First-principles data

## Zr2Pd4ZnAl (P-3m1)
r²SCAN results
electron-phonon resistivity at 300 K: 27 uOhm cm

## SrNi2B2N (I4/mmm)
GGA-PBEsol results
electron-phonon resistivity at 300 K: 35 uOhm cm

## ZnNiSb2 (P-3m1)
GGA-PBEsol results
electron-phonon resistivity at 300 K: 16 uOhm cm

## Ti2CB (P-3m1)
GGA-PBEsol results
electron-phonon resistivity at 300 K: 13 uOhm cm

## BaInCu2 (R3m)
GGA-PBEsol results
electron-phonon resistivity at 300 K: 25 uOhm cm

## HfNiGe (P63mc)
GGA-PBEsol results
remark: doubtful
electron-phonon resistivity at 300 K: 40 uOhm cm

## Mg5Y3 (I4/mmm), lattice parameters set to Mg5Sc3 values
r²SCAN results
electron-phonon resistivity at 300 K: 43 uOhm cm

## Pt2Si (I4/mmm), uniaxial ε_[001] = +2%, ε_⊥ = 0
GGA-PBEsol results
electron-phonon resistivity at 300 K: 4 uOhm cm
experimental value: Pt2Si (I4/mmm): resistivity 35.2 μΩ cm (film, 295 K, four-point probe)

## La2YNi2 (Cmmm)
GGA-PBEsol results
electron-phonon resistivity at 300 K: 54 uOhm cm

## TaW4Mo (P-3m1)
r²SCAN results
electron-phonon resistivity at 300 K: 4 uOhm cm

## Li2AuSi (F-43m), lattice parameters set to Li2AuGe values
r²SCAN results
electron-phonon resistivity at 300 K: 15 uOhm cm

## Sc6Ga2N (Fm-3m), -0.5% isotropic strain within the (001) plane
GGA-PBEsol results
electron-phonon resistivity at 300 K: 50 uOhm cm

## BaLu2Ag3 (P4/mmm)
r²SCAN results
electron-phonon resistivity at 300 K: 24 uOhm cm

## SrNiCuAl (R3m)
r²SCAN results
electron-phonon resistivity at 300 K: 12 uOhm cm

## WMo5 (C2/m)
r²SCAN results
electron-phonon resistivity at 300 K: 6 uOhm cm

## TiNi2As2 (P-3m1)
GGA-PBEsol results
electron-phonon resistivity at 300 K: 43 uOhm cm